orthorhombic Ag2BaSe2SiTe2(1 1 0) (#42), t_film = 3.6 Å by HISS => calculated band gap 2.73 eV
Co3Pt3Ni (R3m), (11-20) surface, 6.6 Å film by r²SCAN => calculated band gap 0.00 eV
tetragonal Ta5W4Zn(1 0 1) (#123), t_film = 9.5 Å by HSE => calculated band gap 0.00 eV
AlB2-type thorium disilicide(10-11), t_film = 10.7 Å by HSE => calculated band gap 0.00 eV; vs experiment: bulk ThSi2 (β, P6/mmm): band gap 0 eV (a metal, no gap)
AmCl3 (P63/m) by PBEsol+SOC (remark: doubtful) => calculated band gap 0.00 eV
monoclinic Ga2PSb (#8) by GW (G0W0 from PBE) => calculated band gap 0.96 eV
Sr3Ca3Ga4P8 (C2) by GGA-PBEsol => calculated band gap 0.93 eV
monoclinic Ge2STe(1 1 0) (#11), t_film = 6.6 Å by HSE => calculated band gap 1.69 eV
tetragonal AgBaGaMg2(1 0 0) (#107), t_film = 4.7 Å by vdW-DF2 => calculated band gap 0.00 eV
Pb3Yb, thin film exposing the (111) face, ca. 8 Å thick by DFT-LDA (remark: 4f levels left out) => calculated band gap 0.00 eV
AlCTa2 MAX phase(10-10), t_film = 8.0 Å by HSEsol+SOC => calculated band gap 0.00 eV; vs experiment: bulk AlCTa2 (211 MAX phase, P63/mmc): band gap 0 eV (a metal, no gap)
hexagonal CNTa2(11-20) (#187), t_film = 8.9 Å by r²SCAN+rVV10 => calculated band gap 0.00 eV
monoclinic AgPdSr2(0 1 0) (#11), t_film = 6.9 Å by r²SCAN+SOC => calculated band gap 0.00 eV
cubic CoGaHfNi(1 1 0) (#216), t_film = 4.2 Å by HSE => calculated band gap 0.00 eV
rhombohedral F6FrOs (#148) by HSEsol => calculated band gap 3.50 eV
Br4CaK2, thin film exposing the (100) face, ca. 12 Å thick, in the ordered crystal's own setting, outermost Br sites occupied by Cl by HISS+SOC => calculated band gap 5.79 eV
SrCaAuP (Cm) by evGW0@r²SCAN => calculated band gap 1.06 eV
tetragonal Cu4HfZn4 (#139) by HSE12 => calculated band gap 0.00 eV
monoclinic Cd2Hg2S5Zn (#8) by GGA-PBEsol => calculated band gap 0.42 eV
tetragonal Co2Cu5 (#139) by r²SCAN => calculated band gap 0.00 eV
1T-palladium diselenide by vdW-DF3-opt1 => calculated band gap 0.00 eV; vs experiment: PdSe2 (layered pentagonal, Pbca): band gap 0.49 eV (300 K, photoconductor spectral response)
BaCu2Se2 (Pnma), (001) surface, 10.6 Å film by HSE => calculated band gap 1.55 eV; vs experiment: bulk BaCu2Se2 (Pnma): band gap 1.8 eV (powder, 295 K, diffuse reflectance)
monoclinic FeTaTe3 (#11), freestanding sheet, 1-layer-thick film by rev-vdW-DF2 => calculated band gap 0.00 eV
orthorhombic Mg2Pd3Pt(0 1 0) (#65), t_film = 18.2 Å by r²SCAN => calculated band gap 0.00 eV
Sc5Si2Te2, thin film exposing the (001) face, ca. 11 Å thick, in the ordered crystal's own setting, outermost Sc sites occupied by La by HSE => calculated band gap 0.00 eV
tetragonal Al4GaN5(1 0 0) (#82), t_film = 3.5 Å by HSEsol => calculated band gap 1.60 eV
cubic Ni3Sb (#221) by DFT-LDA => calculated band gap 0.00 eV
monoclinic HLuOSe(1 0 0) (#11), t_film = 15.2 Å by HSE => calculated band gap 3.24 eV
hexagonal Al3CuTi2(10-10) (#194), t_film = 8.9 Å by r²SCAN => calculated band gap 0.00 eV
monoclinic AlGaO16P4Sr2 (#12) by GGA-PBEsol => calculated band gap 0.00 eV
monoclinic SnTe4Zr (#10), freestanding sheet, 2L by HISS => calculated band gap 0.00 eV
AgCu2Mg, thin film exposing the (100) face, approximately 10 Å in thickness, {110}-oriented in the parent tetragonal frame, gold in place of the outermost silver by GGA-PBEsol => calculated band gap 0.00 eV